Computed values

Within r2SCAN meta-GGA, MgAu₂S₄O₁₆ (Fdd2) is found to have an atomic volume of 14 Å^3/atom.
Within r2SCAN meta-GGA, AlSrSiH (P3m1) is found to have an atomic volume of 19 Å^3/atom.
CrCdF₆ (R-3) was studied in r2SCAN+U, where its atomic volume equals 13 Å^3/atom. Experimentally, it has a volume of 13.42 Å³/atom (diffraction).
Within r2SCAN meta-GGA, Ba2BiSbO6 (C2/m) is found to have an atomic volume of 16 Å^3/atom. Experiment gives Ba2BiSbO6 (C2/m) a volume of 15.54 Å³/atom (diffraction).
Within r2SCAN meta-GGA, SmPO4 (P6422) is found to have an atomic volume of 15 Å^3/atom. As measured, SmPO4 (P21/c) has a volume of 11.85 Å³/atom (diffraction).
Mo₄GaS₈ (F-43m) was studied in r2SCAN meta-GGA, where its atomic volume equals 18 Å^3/atom. In the lab, it shows a volume of 17.77 Å³/atom (diffraction).
Within r2SCAN+rVV10, LiNaTe (Pnma) is found to have an atomic volume of 24 Å^3/atom. As measured, it has a volume of 25.07 Å³/atom (diffraction).
Within r2SCAN meta-GGA, Ba3Ta2O7 (I4/mmm) is found to have an atomic volume of 15 Å^3/atom.
Within r2SCAN meta-GGA, GaLiRb₂F₆ (R-3m) is found to have an atomic volume of 14 Å^3/atom. Measurements on GaLiRb2F6 (R-3m) find a volume of 14.17 Å³/atom (diffraction).
Within r2SCAN meta-GGA, Li₂SO₄·H₂O (P2₁) is found to have an atomic volume of 10 Å^3/atom. When Li2SO4·H2O (P21) is measured, the volume is 10.33 Å³/atom (diffraction).
CuRb₂Br₂Cl₂ (Cmce) was studied in r2SCAN+rVV10, where its atomic volume equals 29 Å^3/atom. When it is measured, the volume is 30.52 Å³/atom (diffraction).
Within r2SCAN meta-GGA, CuDyOSe (P4/nmm) is found to have an atomic volume of 16 Å^3/atom.